{"formula": "Ag1 Na2 Sb2", "sg": "No. 12", "xc": "r2SCAN+rVV10", "formation energy from the elements [eV atom⁻¹]": -0.33}
{"formula": "Al2 Mn1 Ni1", "sg": "No. 139", "xc": "r²SCAN", "formation energy from the elements [eV atom⁻¹]": -0.42}
{"formula": "Br6 H8 O8 Zn5", "sg": "No. 2", "xc": "r2SCAN+rVV10 with independent particles and HSE06's gap", "spread of the absorption onset energy E_onset between polarisations [eV]": 2.47, "electronic contribution to the relative permittivity at the independent-particle level": 4.95, "theoretical maximum solar cell efficiency for a film 500 nm thick [%]": 12.7, "optical absorption coefficient α at 589 nm [per μm]": 0.00}
{"formula": "PtZn4", "sg": "I4/m", "xc": "r²SCAN", "formation energy from the elements [eV atom⁻¹]": -0.35}
{"formula": "β′-molybdenum(VI) oxide", "sg": "No. 14", "case": "window: 50 250", "xc": "HSE06", "wavenumber of the most intense infrared band in the 50–250 cm⁻¹ region (HSE06) [cm⁻¹]": 87, "IR intensity I_IR of the strongest band from 50 to 250 cm⁻¹ at the HSE06 level [km/mol per formula unit]": 3132, "total IR intensity per unit volume between 50 and 250 cm⁻¹ (HSE06) [km/mol per Å³]": 56.39, "intensity of the strongest IR band between 50 and 250 cm⁻¹ relative to the total intensity of the whole IR spectrum (HSE06) [%]": 36, "HSE06 maximum zone-center phonon frequency without the non-analytical term correction [cm⁻¹]": 1080, "measured": "MoO3 (orthorhombic alpha, Pnma): highest zone-centre phonon 996 cm⁻¹ (300 K, micro-Raman)"}
{"formula": "hafnium trialuminide (HfAl3)", "sg": "No. 123", "xc": "r²SCAN", "rigidity modulus [GPa]": 92, "E-modulus [GPa]": 217}
{"formula": "InAlSb2", "sg": "I-42d", "xc": "HSE06", "calculated band gap [eV]": 1.33}
{"formula": "Al1 B2 O6 Sb1", "sg": "No. 15", "xc": "rev-vdW-DF2", "ρ [g/cm³]": 4.93, "ΔE vs. competing phases [meV per atom]": 100}
{"formula": "As2 Cd1 Zn2", "sg": "No. 142", "case": "temperature: 300", "xc": "Boltzmann equation in PET-MAD, on a structure that the potential relaxed and DFT didn't", "MLIP-BTE average phonon linewidth normalized by frequency at room temperature [%]": 17.94}
{"formula": "sodalite-type SrB3C3", "xc": "r²SCAN", "lowest principal value of ρ_e-ph at room temperature from the r2SCAN functional [μΩ-cm]": 49.24, "ratio of the largest to the smallest principal resistivity calculated with r2SCAN": 1.00, "resistivity due to phonon scattering at 77 K, calculated with Ziman's formula [μΩ-cm]": 3.49, "r2SCAN relative temperature coefficient of the electron-phonon resistivity, d(ln ρ)/dT, at room temperature [% per K]": 0.477, "Drude relaxation time at room temperature (r2SCAN) [fs]": 3.8, "plasma energy ħω_p (r2SCAN) [eV]": 5.13}
{"formula": "Ga1 Li1 O4 Zn2", "sg": "No. 121", "xc": "r²SCAN", "calculated lowest direct bandgap [eV]": 2.35}
{"formula": "Al2 B2 Si1", "sg": "No. 62", "xc": "time-dependent r2SCAN", "energy loss at the strongest EEL peak by time-dependent density functional theory [eV]": 18.7}
{"formula": "Cu4 K1 O4 Tl3", "sg": "No. 5", "case": "temperature: 300, bands: hse06, carriers: holes, doping: 19", "xc": "strained cells' levels (r2SCAN, without spin-orbit coupling)", "deformation potential constant for holes [eV]": 0.9}
{"formula": "Bi1 In1 S2", "sg": "No. 166", "xc": "HSE06 with spin-orbit coupling", "E_g (HSE06+SOC) [eV]": 0.23, "signed inversion gap at the HSE06 level (positive if normal, negative if inverted) [eV]": 0.29, "topological gap (HSE06) [eV]": 0.00}
{"formula": "ZnBe3Se4", "sg": "P-4m2", "case": "carriers: holes", "xc": "PBEsol, with the gap widened to HSE06's", "ε_∞ (scissor-corrected to the HSE06 gap)": 5.7, "total (electronic + ionic) dielectric constant with the gap shifted to that of HSE06": 7.9}
{"formula": "C2 Hf1 Ta1", "sg": "No. 166", "case": "gap: HSE06", "xc": "PBEsol, with independent particles", "thickness needed to block 193 nm light to OD 3 [nm]": 47, "real part of the film's complex refractive index at 193 nm": 2.19, "imaginary part of the film's refractive index at 193 nm": 2.21}
{"formula": "Al4 Na8 Nb1 O20 Ta3", "sg": "No. 11", "xc": "r²SCAN", "electronic contribution to the dielectric constant": 3.65, "min ω_opt(Γ) [cm⁻¹]": -18, "maximum phonon frequency ω_max at Γ (with NAC) [cm⁻¹]": 925}
{"formula": "YWO4", "sg": "Cmmm", "xc": "r2SCAN+U", "calculated band gap [eV]": 1.90}
{"formula": "Ba1 Nb1 O6 V1 (001) surface", "sg": "No. 26", "xc": "r2SCAN+rVV10", "surface energy per unit area [J m-2]": 0.88}
{"formula": "Fe4Sb2O(CO2)2F20", "sg": "P1", "xc": "r2SCAN+U+rVV10", "net magnetic moment μ [μB per atom]": 0.00}
{"formula": "BeP2N4", "sg": "P21/m", "xc": "r²SCAN", "net magnetic moment μ [μB per atom]": 0.00}
{"formula": "S6 Sn4 Ti1", "sg": "No. 9", "xc": "HSE06, on the structure from r2SCAN+rVV10, of the electrons alone, at long wavelengths", "HSE06-calculated refractive-index anisotropy Δn": 0.077, "HSE06 refractive index": 2.765}
{"formula": "Ag1 Na2 P1 S4", "sg": "No. 82", "xc": "r²SCAN", "ρ [g/cm³]": 2.93, "ΔE vs. competing phases [meV per atom]": 15, "E_coh per atom [eV atom⁻¹]": 3.31}
{"formula": "La2 Li1 Mg3 (10-17) surface", "sg": "No. 166", "xc": "r²SCAN", "surface energy per unit area [J m-2]": 0.86}